According to r2SCAN+D3(BJ)-ATM, Br₂NbSe₂ (C2/m) has a volume of 26 Å³ per atom. When it is measured, the volume is 25.58 Å³/atom (293 K, diffraction). According to PBEsol, CuAg3Cd2Sn2Se8 (C2) has a volume of 26 Å³ per atom. According to PET-MAD-S 1.6 (machine-learned potential), Nb₅Ta₂ (R3̄m) has a volume of 18 Å³ per atom. At the MACE-MPA-0 (machine-learned potential) level, Hf₄OP₃ (Cmmm) shows a volume of 17 Å³ per atom. According to PBEsol, Pb6Se5 (C2/m) has a volume of 29 Å³ per atom. At the r²SCAN level, Ge₂LaPtRh (P4/nmm) shows a volume of 19 Å³ per atom. At the r²SCAN level, In₃Mg₃Pd₂Ru (P6̄2m) shows a volume of 19 Å³ per atom. At the GAM level, Ba₂SiTe₄ (P2₁/m) shows a volume of 41 Å³ per atom. According to optB88-vdW, Au₃Bi₂Sn (Fmmm) has a volume of 26 Å³ per atom. At the rigid-ion Morse (force field) level, Li4SnO4 (Cmcm) shows a volume of 11 Å³ per atom. According to GFN1-xTB (tight binding), CoNi₂Si₃ (P4/mmm) (remark: doubtful: it relaxed to a cell whose proportions differ from the given one's by over 8%) has a volume of 12 Å³ per atom. At the PET-MAD-S 1.6 (machine-learned potential) level, MoTa₄V (P4/mmm) shows a volume of 17 Å³ per atom.